First-principles data

hexagonal La2PdCuGe2 (space group P-6m2, #187) (at a pressure of 6 GPa) was studied in r2SCAN+SOC, where its volume equals 21.3 A^3/atom. Within HSE06, hexagonal La2Cu2GeGa (space group P-6m2, #187) (remark: doubtful: it includes the strain energy of another functional's geometry) is found to have a ΔE_f of -0.61 eV/atom. La2Mn2O3Se2 (space group I4/mmm) was studied in LDA, where its magnetic moment per atom equals 0.00 μB/atom. Measurements on Cu2ZnSnSe4 (I-4) find a band gap of 0.93 eV (tetragonal (kesterite or stannite), 300 K, spectroscopic ellipsometry). Within HISS+SOC, kesterite Cu2ZnSnSe4 (space group I-4) is found to have a theoretical energy gap of 1.09 eV. When unstrained Ti (hexagonal) is measured, the band gap is 0 eV (a metal, no gap). hexagonal Ti (space group P6/mmm, #191) (under uniaxial strain of -0.75% in the [0001] direction) was studied in HSEsol, where its theoretical energy gap equals 0.00 eV. Within PBEsol, orthorhombic SiCN2 (space group Pmn2_1, #31) ((001)-plane biaxial strain: +1%) is found to have a strain energy of 2.588 meV/atom and an average in-plane normal stress (+ tensile, − compressive) of 4.542 GPa. half-Heusler TiNiSi was studied in PBEsol (remark: doubtful), where its total (electronic + ionic) dielectric constant equals 27.6. Within LDA, YIrRh2C (space group P4/mmm) (remark: doubtful: it includes the strain energy of another functional's geometry) is found to have a ΔE_f of -0.44 eV/atom. Within HSE06, tetragonal ordered Hf0.2Zr0.8 (space group I4/m, #87) is found to have a bulk modulus B_0 of 92 GPa. Within r2SCAN, tetragonal ordered Mg0.25Cd0.75S (space group P-4m2, #115) is found to have an a-axis lattice constant of 4.123 Å, a cell parameter along the c axis of 11.62 Å, a calculated density of 4.120 g/cm3 and an average nearest-neighbour interatomic distance of 2.511 Å. orthorhombic Ta2MoAsP2 (space group Amm2, #38) was studied in mBEEF, where its theoretical energy gap equals 0.00 eV. tetragonal Ru2Pt (space group I4/mmm, #139) was studied in LDA, where its density of states N(E) averaged over approximately E_F ± 0.2 eV equals 0.889 states/eV per atom and its ⟨v_F⟩ equals 5.363 10⁵ m/s. In experiments on unstrained TaNO (P21/c), the smallest direct gap is 2.67 eV (powder, optical). Within HSE06, beta-TaNO (space group P2_1/c, #14) ((010)-plane biaxial strain: +0.8%) is found to have a theoretical min. direct gap of 3.448 eV. In experiments on unstrained CV2 (Mo2C type, P-3m1), a = 2.9, c = 4.587 Å and the density is 5.75 g/cm³ (x-ray). trigonal CV2 (space group P-3m1, #164) (under uniaxial strain of -1.2% in the [11-20] direction) was studied in r2SCAN, where its a-axis lattice constant equals 2.877 Å, its cell parameter along the c axis equals 4.510 Å, its calculated density equals 5.897 g/cm3, its average nearest-neighbour interatomic distance equals 2.009 Å, its shortest V–neighbor distance in the first coordination shell equals 2.009 Å and its largest V–ligand distance in the first coordination shell equals 2.024 Å. cubic ScZrAl4 (space group F-43m, #216) (in the ScZrGa4 lattice) was studied in LDA, where its theoretical energy gap equals 0.00 eV. tetragonal VPd (space group P4/nmm, #129) was studied in r2SCAN, where its ΔE_f equals -0.20 eV/atom.